{"formula": "rhombohedral zirconium oxide (Zr₃O)", "sg": "R3̄c", "case": "substitutional Se on the O site (Se_O), substituted fraction x = 1/8", "xc": "rSCAN", "remark": "doubtful: it includes the strain energy of another functional's geometry", "substitution energy [eV]": 4.89}
{"formula": "orthorhombic silver(I) tetrafluoroborate", "sg": "Cmcm", "case": "substitutional Br on the F site (Br_F) (site 1 of 2), substituted fraction x = 1/24", "xc": "DFT-r2SCAN", "lattice parameter a [Å]": 6.993, "lattice parameter b [Å]": 6.504, "lattice parameter c [Å]": 7.268, "mean shortest interatomic distance from the doping site [Å]": 2.094, "change in average atomic volume [%]": 3.858}
{"formula": "cubic Zr-Ag-In compound Zr₆AgIn", "sg": "Pm3̄", "case": "neutral Ag vacancy (V_Ag), 32-atom supercell", "xc": "DFT-r2SCAN", "near-Fermi-level density of states (DOS, window half-width ≈ 0.4 eV) [states/eV per atom]": 1.003}
{"formula": "tetragonal Co-Ni-Cu-Al compound CoNi₃CuAl₅", "sg": "P4mm", "case": "neutral Ni vacancy (V_Ni) (site 2 of 3), 40-atom supercell", "xc": "r2SCAN+rVV10", "near-Fermi-level density of states (DOS, window half-width ≈ 0.4 eV) [states/eV per atom]": 0.343, "spin polarization P close to the Fermi level [%]": 1.71, "total spin magnetic moment of the cell [Bohr magnetons]": 2.876, "highest spin moment of any atom [Bohr magnetons]": 0.861}
{"formula": "monoclinic Au₂InSbO₄", "sg": "P2/m", "xc": "DFT-HSE06", "computed band-gap energy [eV]": 1.95}
{"formula": "tetragonal Sc-Rh-Ga compound Sc₃RhGa₂", "sg": "P4/mmm", "case": "neutral Ga vacancy (V_Ga), 24 atoms per supercell, pure elements as reference", "xc": "DFT-r2SCAN", "defect formation energy [eV]": 1.38}
{"formula": "tetragonal Rb₅RhSeO₂", "sg": "P4/mmm", "xc": "DFT-r2SCAN", "lattice parameter a [Å]": 5.604, "lattice parameter c [Å]": 9.278}
{"formula": "tetragonal silver zinc chloride (Ag₂ZnCl₄)", "sg": "I4̄", "case": "substitutional Se on the Cl site (Se_Cl), 5% Se doping", "xc": "DFT-r2SCAN", "total spin magnetic moment of the cell [Bohr magnetons]": 1, "highest spin moment of any atom [Bohr magnetons]": 0.364}
{"formula": "trigonal hafnium vanadium aluminum carbide (HfV₃Al₂C₂)", "sg": "P3m1", "case": "neutral vanadium vacancy (Vac_V) (site 3 of 3), 32 atoms per supercell, pure elements as reference", "xc": "DFT-PBEsol", "defect formation energy [eV]": 4.09}
{"formula": "orthorhombic Zr-Mo-W compound Zr₆MoW₃", "sg": "Amm2", "xc": "DFT-r2SCAN", "atomic volume [Å³ per atom]": 19.8}
{"formula": "Ni3AgIn2", "sg": "P-6m2", "case": "neutral Ag-on-Ni antisite, 36-atom cell, from the pure elements", "xc": "DFT-r2SCAN", "defect formation energy [eV]": 0.46}
{"formula": "rhombohedral zirconium titanium nickel germanide (ZrTiNi₂Ge₂)", "sg": "R3m", "xc": "DFT-PBEsol", "directional harmonic mean hole mass ⟨1/m_h*⟩⁻¹ [mₑ]": 0.731, "VRH shear modulus G [GPa]": 87.33, "E_Hill [GPa]": 220.7, "elastic constant C11 [GPa]": 275.5, "elastic constant C12 [GPa]": 95.69}
{"formula": "tetragonal Mg-La-Zn compound Mg₂LaZn₂", "sg": "I4/mmm", "case": "(100) slab, 6.5 Å thick layer", "xc": "rMS-RPBEl", "computed band-gap energy [eV]": 0.00}
{"formula": "tetragonal Ag-Cu compound Ag₃Cu₄", "sg": "I4mm", "case": "substitutional Zn on the Cu site (Zn_Cu) (site 2 of 4), 25% Zn doping", "xc": "LDA (VWN)", "near-Fermi-level density of states (DOS, window half-width ≈ 0.4 eV) [states/eV per atom]": 0.298}
{"formula": "tetragonal Rh-Ni-Ga compound Rh₂NiGa₃", "sg": "P4/mmm", "xc": "DFT-r2SCAN", "lattice parameter a [Å]": 2.975, "lattice parameter c [Å]": 8.824, "crystallographic density D_x [g/cm³]": 10.07, "mean nearest-neighbor separation [Å]": 2.550, "closest atom–atom distance [Å]": 2.506}
{"formula": "wurtzite gallium phosphide", "sg": "P6₃mc", "case": "substitutional As on the Ga site (As_Ga), substituted fraction x = 1/24", "experimental value": "GaP (P63mc): band gap = 2.19 eV (nanostructure, film, 10 K, photoluminescence excitation)", "xc": "DFT-HSE06", "computed largest gap near E_F [eV]": 1.224, "computed highest occupied to lowest unoccupied eigenvalue gap [eV]": 1.224}